When rutile NiF2 (P42/mnm) (-2.4% biaxial strain in the (001) plane) is calculated with DFT-PBEsol, the lattice parameter a is 4.526 Å, the c is 3.113 Å, the crystallographic density Dx is 5.036 g/cm3, the ⟨dNN⟩ is 1.949 Å, the shortest bond length from Ni to its first coordination sphere is 1.949 Å and the longest Ni–neighbour distance in the first coordination sphere is 1.997 Å. Measurements on unstrained NiF2 (P42/mnm) find a density of 4.72 g/cm³ (pycnometry in benzene). Measurements on unstrained NiF2 (rutile, P42/mnm) find a = 4.65, c = 3.083 Å.

We ran DFT-PBE on AgBiO₂ (R3̄m) and found that its lattice parameter a is 3.696 Å, its c is 19.22 Å, its crystallographic density Dx is 7.643 g/cm3, its ⟨dNN⟩ is 2.158 Å, its shortest bond length from Bi to its first coordination sphere is 2.415 Å and its longest Bi–neighbour distance in the first coordination sphere is 2.415 Å.

When polar orthorhombic zirconia (+0.8% [001] uniaxial strain) is calculated with DFT-PBE, the lattice parameter a is 5.317 Å, the lattice parameter b is 5.090 Å, the c is 5.171 Å, the crystallographic density Dx is 5.848 g/cm3, the ⟨dNN⟩ is 2.078 Å and the shortest bond length from Zr to its first coordination sphere is 2.046 Å. Measurements on ZrO2 (Pca21) find a = 5.26, b = 5.068, c = 5.077 Å (diffraction, on the paper's own axes). Measurements on unstrained ZrO2 (monoclinic, P21/c) find a density of 5.7 g/cm³ (given as specific gravity).

When Cd4HgTe5 (R3m) (+0.8% biaxial strain in the (0001) plane) is calculated with DFT-PBEsol, the lattice parameter a is 4.635 Å, the c is 55.83 Å, the crystallographic density Dx is 6.178 g/cm3, the ⟨dNN⟩ is 2.817 Å, the shortest bond length from Cd to its first coordination sphere is 2.814 Å and the longest Cd–neighbour distance in the first coordination sphere is 2.825 Å.

When Hf₂V₃N₅ (R3̄m) (biaxially strained by +0.8% in the (0001) plane) is calculated with DFT-PBEsol, the lattice parameter a is 3.049 Å, the c is 36.13 Å, the crystallographic density Dx is 9.926 g/cm3, the ⟨dNN⟩ is 2.121 Å, the shortest bond length from N to its first coordination sphere is 2.079 Å and the longest N–neighbour distance in the first coordination sphere is 2.218 Å.

We ran PBE+D3(BJ) on BiVS₄ (P2/m) (biaxially strained by +2% in the (100) plane) and found that its lattice parameter a is 5.176 Å, its lattice parameter b is 3.578 Å, its c is 6.716 Å, its crystallographic density Dx is 5.193 g/cm3, its ⟨dNN⟩ is 2.430 Å and its shortest bond length from S to its first coordination sphere is 2.336 Å.

When SnGe₂SiO₈ (P2/m) (biaxially strained by +1% in the (001) plane) is calculated with DFT-PBEsol, the lattice parameter a is 4.468 Å, the lattice parameter b is 2.953 Å, the c is 8.888 Å, the crystallographic density Dx is 5.948 g/cm3, the ⟨dNN⟩ is 1.872 Å and the shortest bond length from Si to its first coordination sphere is 1.781 Å.

When lithium zinc vanadate (LiZnVO₄) (P4₁22) is calculated with PBE+U, the lattice parameter a is 5.968 Å and the c is 8.260 Å.

We ran DFT-PBEsol on Ruddlesden–Popper Sr₃Co₂O₅Cl₂ (biaxially strained by +2% in the (001) plane) and found that its lattice parameter a is 3.877 Å, its c is 23.48 Å, its crystallographic density Dx is 5.003 g/cm3, its ⟨dNN⟩ is 2.247 Å, its shortest bond length from Co to its first coordination sphere is 1.808 Å and its longest Co–neighbour distance in the first coordination sphere is 1.951 Å. In experiments on unstrained Sr3Co2O5Cl2 (I4/mmm), a = 3.891, c = 23.875 Å (diffraction).

When h-boron nitride (-1.2% [112̄0] uniaxial strain) is calculated with rev-vdW-DF2, the lattice parameter a is 2.509 Å, the c is 6.579 Å, the crystallographic density Dx is 2.315 g/cm3, the ⟨dNN⟩ is 1.440 Å, the shortest bond length from B to its first coordination sphere is 1.440 Å and the longest B–neighbour distance in the first coordination sphere is 1.450 Å. Measurements on unstrained BN (hexagonal (h-BN), P63/mmc) find a = 2.504, c = 6.66 Å. Measurements on unstrained BN (hexagonal, P63/mmc) find a density of 2.29 g/cm³.

When lead selenide (PbSe) (Cmcm) is calculated with rev-vdW-DF2, the lattice parameter a is 4.282 Å, the lattice parameter b is 11.99 Å, the c is 4.472 Å, the crystallographic density Dx is 8.280 g/cm3, the ⟨dNN⟩ is 2.846 Å and the shortest bond length from Se to its first coordination sphere is 2.846 Å. Experiment gives PbSe (NaCl type, Fm-3m) a density of 8.274 g/cm³ (300 K).

When In7P5As2 (R3m) is calculated with DFT-PBE, the lattice parameter a is 4.261 Å, the c is 73.03 Å, the crystallographic density Dx is 4.809 g/cm3, the ⟨dNN⟩ is 2.596 Å, the shortest bond length from As to its first coordination sphere is 2.638 Å and the longest As–neighbour distance in the first coordination sphere is 2.673 Å.

When YNi₂P₂ (I4/mmm) is calculated with DFT-PBEsol, the lattice parameter a is 3.829 Å, the c is 9.306 Å, the crystallographic density Dx is 6.531 g/cm3 and the ⟨dNN⟩ is 2.385 Å. In the lab, it shows a = 3.859, c = 9.332 Å (powder).

When PdSe₂O₅ (C2/c) (biaxially strained by -3% in the (010) plane) is calculated with rev-vdW-DF2, the lattice parameter a is 11.76 Å, the lattice parameter b is 5.776 Å, the c is 6.873 Å, the crystallographic density Dx is 5.142 g/cm3, the ⟨dNN⟩ is 1.775 Å and the shortest bond length from Se to its first coordination sphere is 1.718 Å. As measured, PdSe2O5 (C2/c) has a = 12.198, b = 5.55, c = 7.2 Å (193 K, X-ray diffraction, on the paper's own axes).

We ran DFT-PBE on Cd₂TiGeO₆ (R3) (biaxially strained by +1% in the (0001) plane) and found that its lattice parameter a is 5.312 Å, its c is 14.96 Å, its crystallographic density Dx is 6.012 g/cm3, its ⟨dNN⟩ is 1.984 Å, its shortest bond length from Ti to its first coordination sphere is 1.931 Å and its longest Ti–neighbour distance in the first coordination sphere is 2.079 Å.

When Sr₂TlAsI₂ (P6̄m2) (biaxially strained by +1.5% in the (0001) plane) is calculated with DFT-PBE, the lattice parameter a is 4.635 Å, the c is 12.86 Å, the crystallographic density Dx is 4.915 g/cm3, the ⟨dNN⟩ is 3.365 Å, the shortest bond length from Sr to its first coordination sphere is 3.177 Å and the longest Sr–neighbour distance in the first coordination sphere is 3.583 Å.